Crystal  Symmetry  System  Method  Volume [Å³ per atom]  observed
In<sub>2</sub>Se<sub>3</sub>Sn  P2<sub>1</sub>/m  -  r2SCAN+rVV10  26.1  -
Al<sub>2</sub>Hg<sub>2</sub>Y  I4/mmm  -  r2SCAN+SOC  21.1  -
KBaBi  F-43m  -  LAK  50.7  -
Heusler CuNi<sub>2</sub>Sn  -  +3% uniaxial strain parallel to [110]  HSE03  13.1  unstrained CuNi2Sn (Fm-3m): volume 13.05 Å³/atom (diffraction)
TiIrO3  R3c  -  PBEsol  10.6  -
Al<sub>3</sub>As<sub>5</sub>Ga<sub>2</sub>  Cm  -  PET-OMAD-S (machine-learned potential)  22.8  -
face-centered cubic Pt  -  -  EAM (force field)  15.1  volume 15.09 Å³/atom (diffraction)
Ag<sub>5</sub>Pt  C2/m  -  EAM (force field)  16.3  -